C12H12Cu2O4S4 (P21/c): theory against experiment

Volume. Calculations give 11.47 Å³/atom with r2SCAN+rVV10. Measurements give 11.95 Å³/atom (100 K, diffraction).